- AlB5N6 (P-62m, no. 189): r2SCAN+D3(BJ) volume 9.5 Å³ per atom
- LiMnAs (P4/nmm, no. 129), biaxially strained by +1% in the (001) plane: rSCAN volume 18.3 Å³ per atom; vs measured: unstrained LiMnAs (P4/nmm): volume 18.72 Å³/atom (diffraction)
- ZrOS (P-4m2, no. 115), under 15 GPa pressure: DFT (PBEsol) volume 14.7 Å³ per atom; vs measured: ZrOS (P213) at ambient pressure: volume 15.40 Å³/atom (diffraction)
- HfVO4 (P-4m2, no. 115): DFT (PBE) volume 10.4 Å³ per atom
- V2CSi (Pmmn, no. 59), under 3 GPa pressure: DFT (LDA) volume 11.1 Å³ per atom
- zinc-blende AlN: DFT (PBE) volume 10.7 Å³ per atom; vs measured: AlN (P63mc): volume 10.43 Å³/atom (diffraction)
- MoOS (P4/nmm, no. 129): optB88-vdW volume 14.1 Å³ per atom
- Te3O4 (Pmmm, no. 47), under 4 GPa pressure: PBE+D3(BJ) volume 19.9 Å³ per atom
- In2GaAlO6 (P-6m2), +0.8% uniaxial strain along [0001]: DFT (PBE) volume 11.7 Å³ per atom
- LuMn4Si2 (P4_2/mnm, no. 136): DFT (PBE) volume 13.2 Å³ per atom
- CdZnO2 (R-3m): DFT (PBE) volume 11.8 Å³ per atom
- MgLa2BiO6 (R-3), at 12 GPa: revPBE+D3(BJ) volume 13.2 Å³ per atom